Formula  Space group  Case  experiment  Functional  Result
rocksalt WC  -  -  WC (P-6m2): volume 10.32 Å³/atom (diffraction)  SevenNet-0 (machine-learned potential)  mean atomic volume 10.6 Å³/atom
YLuTa2O8  C2  +1.2% biaxial strain in the (001) plane  -  mBJ  CBM effective mass 1.86 m₀